First-principles data

* orthorhombic ZrCl2 (space group #62): HSE06 theoretical E_gap 1.03 eV
* tetragonal ZnCdTe2 (space group #122): HSE06 theoretical E_gap 1.79 eV
* monoclinic MgBaAs2S5 (space group #5): HSE06 theoretical E_gap 2.99 eV
* NaLaSe2 (space group R-3m): r2SCAN theoretical E_gap 2.53 eV
* Li2HfS3 (space group Immm): HSE06 theoretical E_gap 2.00 eV
* tetragonal Fe2MnSb3O12 (space group #109): r²SCAN+U theoretical E_gap 0.71 eV
* orthorhombic Al2PbS4 (space group #66): HSE06 theoretical E_gap 3.49 eV
* trigonal CaC2 (space group #152): r2SCAN theoretical E_gap 2.92 eV
* TlAlF4 (space group I4/mcm): HSE06 theoretical E_gap 5.39 eV
* ScZrCuZn (space group F-43m): PBE theoretical E_gap 0.00 eV
* monoclinic Cs2GeSi (space group #15): HSE06 theoretical E_gap 1.99 eV
* trigonal Sn2CaP2 (space group #164): r2SCAN theoretical E_gap 0.00 eV
* Li5TlO4 (space group Pmmn): HSE06 theoretical E_gap 3.07 eV
* hexagonal WTa2UC4 (space group #194): r2SCAN theoretical E_gap 0.00 eV
* orthorhombic CrCa2O4 (space group #62): r²SCAN+U theoretical E_gap 2.05 eV
* LiSrBi (space group Pnma): HSEsol theoretical E_gap 1.01 eV
* h-BN (space group #194): HSE06 theoretical E_gap 5.52 eV [observed: band gap = 6.4 eV (hexagonal, approximate)]
* monoclinic CdBiO2Br (space group #11): HSE06 theoretical E_gap 3.63 eV [observed: CdBiO2Br (alloy, I4/mmm): band gap = 2.76 eV (nanostructure, diffuse reflectance)]
* orthorhombic CuBi2RbSe3S (space group #63): r²SCAN+rVV10 theoretical E_gap 0.47 eV
* orthorhombic AlCuTe2 (space group #33): HSE06 theoretical E_gap 2.16 eV [observed: AlCuTe2 (I-42d): band gap = 2.06 eV (approximate)]
* hexagonal K4P2O7 (space group #194): r2SCAN theoretical E_gap 4.42 eV
* Tl2YAuTe3 (space group P21/m): HSE06 theoretical E_gap 0.96 eV
* B2 BeTi: PBE theoretical E_gap 0.00 eV
* tetragonal PbPt3P (space group #129): r²SCAN+rVV10 theoretical E_gap 0.00 eV